Within DFT-PBEsol, rhombohedral B₂AsSb in R3m, no. 160 (uniaxially strained by +1.5% along [0001]) is found to have a polycrystalline longitudinal elastic wave velocity vl of 6.577 km/s, a shear sound speed (polycrystalline) of 4.184 km/s and a θD from the mean sound velocity of 544.3 K.
cubic rubidium potassium iodide (Rb₃KI₄) in Pm3̄m, no. 221 was studied in DFT-PBEsol, where its polycrystalline longitudinal elastic wave velocity vl equals 2.297 km/s, its shear sound speed (polycrystalline) equals 1.243 km/s and its θD from the mean sound velocity equals 114.1 K.
Within DFT-PBEsol, altaite (PbTe) is found to have a polycrystalline longitudinal elastic wave velocity vl of 3.129 km/s, a shear sound speed (polycrystalline) of 1.809 km/s and a θD from the mean sound velocity of 185.9 K. Measurements on it find a longitudinal speed of sound of 2910 m/s, or 2.91 km/s (300 K, ultrasonic pulse-echo), a transverse speed of sound of 1600 m/s, or 1.6 km/s (NaCl type) and a Debye temperature of 130 K (calorimetric, average over 20-260 K).
Within DFT-PBEsol, AlBN2 in P3m1 (+1.2% biaxial strain in the (10-10) plane) is found to have a polycrystalline longitudinal elastic wave velocity vl of 11.32 km/s, a shear sound speed (polycrystalline) of 6.485 km/s and a θD from the mean sound velocity of 1057 K.
antifluorite Be₂B was studied in PET-OMAD-S (machine-learned potential), where its polycrystalline longitudinal elastic wave velocity vl equals 12.52 km/s, its shear sound speed (polycrystalline) equals 8.161 km/s and its θD from the mean sound velocity equals 1338 K. As measured, Be2B (Fm-3m) has a longitudinal speed of sound of 12.7 km/s (ceramic, contains BeO and BeB2 impurities, some porosity) and a transverse speed of sound of 8 km/s (ceramic, contains BeO and BeB2 impurities, some porosity).
ZrTi3Ni4Sn4 in P-43m was studied in DFT-PBEsol, where its polycrystalline longitudinal elastic wave velocity vl equals 5.588 km/s, its shear sound speed (polycrystalline) equals 3.142 km/s and its θD from the mean sound velocity equals 402.2 K.
tetragonal indium gallium nitride (InGaN₂) in P4̄m2, no. 115 ((110) plane strained biaxially by -2%) was studied in DFT-PBEsol, where its polycrystalline longitudinal elastic wave velocity vl equals 6.279 km/s, its shear sound speed (polycrystalline) equals 3.260 km/s and its θD from the mean sound velocity equals 460.7 K.
tetragonal TiSiC₂ in P4̄m2, no. 115 ((110) plane strained biaxially by -2.4%) was studied in DFT-PBEsol, where its polycrystalline longitudinal elastic wave velocity vl equals 8.729 km/s, its shear sound speed (polycrystalline) equals 3.944 km/s and its θD from the mean sound velocity equals 587.9 K.
Within DFT-PBEsol, β-BeO (+2.25% shear, axes [100] and [001]) is found to have a polycrystalline longitudinal elastic wave velocity vl of 11.39 km/s, a shear sound speed (polycrystalline) of 6.635 km/s and a θD from the mean sound velocity of 1138 K. As measured, unstrained BeO (P63mc) has a longitudinal speed of sound of 11720 m/s (ceramic, 99.5% pure, density 2.86 g/cm3, acoustic microscopy pulse echo), a transverse speed of sound of 7.41 km/s (298 K) and a Debye temperature of 1173 K (approximate).
Within DFT-PBEsol, trigonal AlSrGeH in P3m1, no. 156 ((0001) plane strained biaxially by -1%) is found to have a polycrystalline longitudinal elastic wave velocity vl of 5.189 km/s, a shear sound speed (polycrystalline) of 3.202 km/s and a θD from the mean sound velocity of 397.6 K.
half-Heusler RuTaSb was studied in PET-OMAD-S (machine-learned potential), where its polycrystalline longitudinal elastic wave velocity vl equals 4.802 km/s, its shear sound speed (polycrystalline) equals 2.231 km/s and its θD from the mean sound velocity equals 279.6 K.
fcc Pd was studied in DFT-PBEsol, where its polycrystalline longitudinal elastic wave velocity vl equals 4.750 km/s, its shear sound speed (polycrystalline) equals 2.061 km/s and its θD from the mean sound velocity equals 284.0 K. Experiment gives it a longitudinal speed of sound of 4.68 km/s, a transverse speed of sound of 1.958 km/s (298 K, quasi-isotropic) and a Debye temperature of 274 K (fcc).
Within DFT-r2SCAN, trigonal vanadium niobium carbide (VNbC) in P3m1, no. 156 (in the TaNbC lattice) is found to have a polycrystalline longitudinal elastic wave velocity vl of 6.126 km/s, a shear sound speed (polycrystalline) of 3.550 km/s and a θD from the mean sound velocity of 487.1 K.
tetragonal Al₂InBN₄ in P4̄2m, no. 111 (uniaxially strained by -2% along [001]) was studied in DFT-PBEsol, where its polycrystalline longitudinal elastic wave velocity vl equals 8.785 km/s, its shear sound speed (polycrystalline) equals 4.942 km/s and its θD from the mean sound velocity equals 756.4 K.
hexagonal diamond Si in P63/mmc was studied in DFT-PBEsol, where its polycrystalline longitudinal elastic wave velocity vl equals 8.655 km/s, its shear sound speed (polycrystalline) equals 5.093 km/s and its θD from the mean sound velocity equals 619.0 K. In experiments on Si (Fd-3m), the longitudinal speed of sound is 9.2 km/s, the transverse speed of sound is 5.34 km/s and the Debye temperature is 640 K.
Within PET-OMat-S (machine-learned potential), fluorite-type LaH₂ is found to have a polycrystalline longitudinal elastic wave velocity vl of 4.466 km/s, a shear sound speed (polycrystalline) of 2.460 km/s and a θD from the mean sound velocity of 330.6 K. As measured, it has a Debye temperature of 243 K.
rock-salt TiC in Fm-3m was studied in GFN1-xTB (tight binding), where its polycrystalline longitudinal elastic wave velocity vl equals 9.523 km/s, its shear sound speed (polycrystalline) equals 5.262 km/s and its θD from the mean sound velocity equals 815.7 K. In the lab, it shows a longitudinal speed of sound of 10.09 km/s (ceramic, 96% dense, pulse-echo ultrasonic), a transverse speed of sound of 6.1 km/s (ceramic, 96% dense, pulse-echo ultrasonic) and a Debye temperature of 923 K.
Within DFT-PBEsol, monoclinic sodium lithium yttrium sulfide (NaLi₂Y₃S₆) in C2/m, no. 12 is found to have a polycrystalline longitudinal elastic wave velocity vl of 5.276 km/s, a shear sound speed (polycrystalline) of 3.095 km/s and a θD from the mean sound velocity of 373.3 K.
antifluorite Na₂Te (uniaxially strained by -0.8% along [110]) was studied in DFT-PBEsol, where its polycrystalline longitudinal elastic wave velocity vl equals 3.450 km/s, its shear sound speed (polycrystalline) equals 1.962 km/s and its θD from the mean sound velocity equals 205.6 K.
Within DFT-PBEsol, CuAu-ordered Ga₂AsP in P4̄m2, no. 115 is found to have a polycrystalline longitudinal elastic wave velocity vl of 5.435 km/s, a shear sound speed (polycrystalline) of 3.173 km/s and a θD from the mean sound velocity of 377.9 K.
galena (PbS) in Fm-3m (at 2 GPa) was studied in PET-OMAD-S (machine-learned potential), where its polycrystalline longitudinal elastic wave velocity vl equals 3.477 km/s, its shear sound speed (polycrystalline) equals 1.821 km/s and its θD from the mean sound velocity equals 207.9 K. In experiments on PbS (Fm-3m) at ambient pressure, the longitudinal speed of sound is 3450 m/s, or 3.45 km/s (300 K, ultrasonic pulse-echo) and the transverse speed of sound is 1900 m/s (300 K, ultrasonic pulse-echo). In experiments on PbS (cubic NaCl, Fm-3m) at ambient pressure, the Debye temperature is 225 K (calorimetric, 3-D Debye fit to heat capacity, 50 K to room temperature).
rock-salt BaS in Fm-3m was studied in DFT-PBEsol, where its polycrystalline longitudinal elastic wave velocity vl equals 4.281 km/s, its shear sound speed (polycrystalline) equals 2.421 km/s and its θD from the mean sound velocity equals 253.2 K.
Within DFT-PBEsol, cubic In₄Sb₃P in P4̄3m, no. 215 is found to have a polycrystalline longitudinal elastic wave velocity vl of 3.717 km/s, a shear sound speed (polycrystalline) of 1.982 km/s and a θD from the mean sound velocity of 207.2 K.
cubic IrCuAl intermetallic in F4̄3m, no. 216 was studied in PET-OMAD-S (machine-learned potential), where its polycrystalline longitudinal elastic wave velocity vl equals 4.245 km/s, its shear sound speed (polycrystalline) equals 1.164 km/s and its θD from the mean sound velocity equals 160.7 K.
Within PET-OMAD-S (machine-learned potential), C15 Laves phase Pd₂Ba is found to have a polycrystalline longitudinal elastic wave velocity vl of 3.579 km/s, a shear sound speed (polycrystalline) of 1.764 km/s and a θD from the mean sound velocity of 214.7 K.
Within PET-OMAD-S (machine-learned potential), B1 LiBr (at 15 GPa) is found to have a polycrystalline longitudinal elastic wave velocity vl of 4.909 km/s, a shear sound speed (polycrystalline) of 2.596 km/s and a θD from the mean sound velocity of 350.1 K. Experimentally, LiBr (Fm-3m) at ambient pressure has a transverse speed of sound of 2.07 km/s (at 298 K) and a Debye temperature of 340 K (from measurements near half the Debye temperature). Experimentally, LiBr (rock salt, Fm-3m) at ambient pressure has a longitudinal speed of sound of 3.624 km/s (295 K, Hill average of single-crystal elastic constants, ultrasonic pulse).
cubic titanium aluminum boride (Ti₃AlB) in Pm3̄m, no. 221 was studied in PET-OMAD-S (machine-learned potential), where its polycrystalline longitudinal elastic wave velocity vl equals 7.853 km/s, its shear sound speed (polycrystalline) equals 4.655 km/s and its θD from the mean sound velocity equals 619.7 K.
Within DFT-PBEsol, rock-salt CdS in Fm3̄m, no. 225 is found to have a polycrystalline longitudinal elastic wave velocity vl of 4.713 km/s, a shear sound speed (polycrystalline) of 2.502 km/s and a θD from the mean sound velocity of 307.8 K. In experiments on CdS (P63mc), the transverse speed of sound is 1.76 km/s. In experiments on CdS (hexagonal, point group 6mm, P63mc), the longitudinal speed of sound is 4500 m/s (single crystal, extensional mode). In experiments on CdS (wurtzite, P63mc), the Debye temperature is 215 K (calorimetric, low-temperature limit).
antifluorite Li₂S in Fm3̄m, no. 225 (at 5 GPa) was studied in PET-OMAD-S (machine-learned potential), where its polycrystalline longitudinal elastic wave velocity vl equals 7.823 km/s, its shear sound speed (polycrystalline) equals 4.646 km/s and its θD from the mean sound velocity equals 641.7 K.
Within DFT-PBEsol, zinc-blende GaAs in F-43m is found to have a polycrystalline longitudinal elastic wave velocity vl of 4.896 km/s, a shear sound speed (polycrystalline) of 2.854 km/s and a θD from the mean sound velocity of 332.9 K. Measurements on GaAs (F-43m) find a longitudinal speed of sound of 5.2 km/s (293 K), a transverse speed of sound of 3.35 km/s (300 K) and a Debye temperature of 344 K (cubic).
Within PET-OMat-S (machine-learned potential), cubic RhAl₃ intermetallic in Pm3̄m, no. 221 is found to have a polycrystalline longitudinal elastic wave velocity vl of 6.264 km/s, a shear sound speed (polycrystalline) of 3.108 km/s and a θD from the mean sound velocity of 425.7 K.
Within DFT (LDA), cubic ruthenium aluminum silicide (Ru₄Al₃Si) in Im3̄m, no. 229 is found to have a polycrystalline longitudinal elastic wave velocity vl of 7.056 km/s, a shear sound speed (polycrystalline) of 3.896 km/s and a θD from the mean sound velocity of 554.9 K.